Simulation summary

## Ti5Ru3 [P4/mmm], (110) surface, 6.5 Å film
PET-MAD-S 1.6 (machine-learned potential) results
surface formation energy: 2.6 J/m^2

## NaTmS2O8 [P21/m], (010) surface, 6.9 Å film
PBEsol results
electron affinity: 6.8 eV

## AlIn2NP2 [No. 44], (010) surface plane, d_slab = 9.8 Å
r2SCAN results
valence band maximum below the vacuum level: 4.7 eV

## Al4Ti2Y [No. 139], (100) surface plane, d_slab = 3.4 Å
HSE06 results
E_vac − EF: 4.5 eV

## Ru3PtPd2Si3 [Pm], neutral Si-on-Pd antisite (3-fold site), 36-atom cell
HSE06 results
remark: doubtful: the cell, or its vacuum, may be too small for this result
density of states within about 0.4 eV of the Fermi energy: 0.403 states/eV per atom

## SnGe3O8 [No. 10], neutral vacant Ge site (site 1 of 2), 48 atoms per supercell
HSE06 results
computed largest energy gap near the Fermi level: 1.159 eV
computed E_LUMO − E_HOMO: 0.383 eV
total spin moment ms of the cell: 4 μB
largest single-site spin moment (m_max): 0.812 μB

## YLaGeSe [No. 160], (11-20) surface plane, d_slab = 6.3 Å
HSE12s results
E_vac − EF: 3.4 eV

## SnLu2Cl2 [No. 164]
optB88-vdW results
density of states within about 0.2 eV of the Fermi energy: 0.234 states/eV per atom
G_VRH: 11.84 GPa
Young's modulus (Voigt–Reuss–Hill average): 31.32 GPa
C11: 52.69 GPa
C12: 25.86 GPa
C13: 20.82 GPa

## cubic perovskite MoBaO3, Ca atom occupying a Mo lattice site, 1 in every 8 substituted
PBEsol results
remark: doubtful
energy of substitution: -1.8 eV

## Ga3In3P2Sb4 [No. 8], Pb atom occupying an In lattice site (site 1 of 3), 1 in every 9 substituted
r2SCAN results
density of states within about 0.4 eV of the Fermi energy: 0.130 states/eV per atom

## SmRbSe2 [No. 166]
SevenNet-0 (machine-learned potential) results
ΔHf: -1.8 eV per atom

## Pd3AuSn [C2/c], (001) surface, 4.6 Å film
vdW-DF-cx results
density of states within about 0.2 eV of the Fermi energy: 0.392 states/eV per atom

## Sr2P [Fd-3m], (001) surface, 12.5 Å film
optB88-vdW results
remark: doubtful: it includes the strain energy of another functional's geometry
surface formation energy: 0.5 J/m^2

## SnSr2 [No. 62], (001) surface plane, d_slab = 10.0 Å
PBEsol results
surface formation energy: 0.6 J/m^2

## GaIr3Ni3Fe5 [No. 5]
PET-OMat-S (machine-learned potential) results
ΔHf: -0.1 eV per atom

## Fe2CaBa3O9 [No. 164], In atom occupying a Fe lattice site, 1 in every 4 substituted
PBEsol+DMFT results
largest lasting magnetic moment of any d shell in the paramagnetic regime: 2.910 μB
maximum equal-time d-shell moment: 3.173 μB

## Fe3Mg2P [No. 166], Zn atom occupying a Fe lattice site, 1 in every 12 substituted
r2SCAN results
remark: not the ground state
energy of substitution: -0.1 eV

## CsCl-type ruthenium monoaluminide, Nb atom occupying an Al lattice site, 1 in every 16 substituted
PBEsol results
energy of substitution: -0.2 eV

## AgLa2Si2 [No. 127]
r2SCAN results
density of states within about 0.4 eV of the Fermi energy: 0.537 states/eV per atom

## Au7K4Ge2 [No. 166], Ga atom occupying a Ge lattice site, 1 in every 4 substituted
LDA results
density of states within about 0.4 eV of the Fermi energy: 0.252 states/eV per atom

## Ni3Cu2Ge2 [No. 166], (0001) surface plane, d_slab = 12.3 Å
HSE06 results
density of states within about 0.2 eV of the Fermi energy: 0.292 states/eV per atom

## RbK2I3 [Immm]
PBEsol results
remark: doubtful: it relaxed to a cell whose proportions differ from the given one's by over 8%
computed largest energy gap near the Fermi level: 3.827 eV
computed E_LUMO − E_HOMO: 3.827 eV

## chalcopyrite silver aluminum disulfide [No. 122]
PBEsol+D3 results
atomic volume: 20 Å³/atom
lab value: volume = 20.80 Å³/atom (diffraction)

## Mg4Au5Cu [P4/mmm], Mn substituting for Mg (14-fold site), 25% Mn
AM05 results
density of states within about 0.4 eV of the Fermi energy: 0.340 states/eV per atom
spin polarization around the Fermi energy: -13.81 %
total spin moment ms of the cell: 4.143 μB
largest single-site spin moment (m_max): 3.885 μB